Formula & Space group & Case & Theory & Result & measured \\
\hline
RhPt₃P₈ & #148 & - & r2SCAN & heat of formation -0.74 eV/atom & - \\
HfRe(111) & #221 & - & PBEsol & surface energy per unit area 3.00 J/m2 & - \\
Ti₃Ru₆AlGe₂ & #71 & - & r2SCAN & magnetic moment 0.00 Bohr magnetons per atom & - \\
TmNi₂P₂ & #139 & - & r2SCAN & calculated density 8.54 g/cm³; density of states at the Fermi energy 0.28 per eV per atom & - \\
Ca₂PdSn(SO₄)₆ & #146 & - & r2SCANh & V/N 14.1 Å3/atom & - \\
Heusler Ru₂MnSb & - & - & r2SCAN & shear elastic modulus 107 GPa; Young's modulus 274 GPa & - \\
Al₂Zr₂Ti₂Se₄S₇ & #164 & - & vdW-DF3-opt2 & heat of formation -1.31 eV/atom & - \\
barium zinc oxide (BaZnO₂) & #152 & - & HSE06 & calculated smallest direct gap 3.96 eV; calculated SOC-corrected band gap 3.94 eV & - \\
zinc silicon nitride (ZnSiN₂) & #156 & - & a calculation of effective masses (r2SCAN on HSE06's structure, without spin-orbit coupling) & energy separation between the highest and second-highest valence bands at the VBM k-point 0.00 eV & - \\
TiSn₂O₄ & #135 & - & r2SCAN & heat of formation -2.21 eV/atom & - \\
Ba11Mn24GeSb24 & Imm2 & element: Ge & a learned potential, harmonic, on a structure that the potential relaxed and DFT didn't & minimum optical mode frequency at Γ from a machine-learning force field (MLFF, imaginary modes negative) 23 cm-1; ω_max(Γ) (MLIP, no LO-TO splitting) 208 cm-1; lowest cell-doubling zone-boundary phonon frequency (MLIP, imaginary modes shown as negative) 21 cm-1; most negative phonon frequency (MLIP, 0 if no imaginary modes) 0 cm-1; highest phonon frequency from a machine-learned interatomic potential 208 cm-1; average vibrational frequency calculated with a machine-learned force field 113 cm-1 & - \\
hafnium(IV) silicate (HfSiO₄) & #141 & - & r2SCAN & V/N 10.8 Å3/atom & volume = 10.73 Å³/atom (diffraction) \\
AgZnBeAlTe₄ & #7 & - & r2SCAN+rVV10 & bulk elastic modulus 53 GPa & - \\
K2Sr4Ti5O14Cl2 & Fmm2 & - & r2SCAN+rVV10 & heat of formation -3.27 eV/atom & - \\
Ca₇Ga₁₆TeSe₁₆S₁₆ & #3 & - & r2SCANh & calculated density 4.05 g/cm³; decomposition energy ΔE_d (compound minus competing phases) 38 meV/atom & - \\
Tl₃CdCl₅ & #12 & - & G0W0 with spin-orbit coupling & calculated VBM–CBM gap 4.12 eV & - \\